Calculated properties

DFT-r2SCAN predicts that ScAl3O6 [R3] has a mean atomic volume of 9.2 A^3/atom.
DFT-PBEsol gives ZrCo3B2 [P6/mmm] a mean atomic volume of 10.0 A^3/atom. In experiments on it, the volume is 10.39 Å³/atom (diffraction).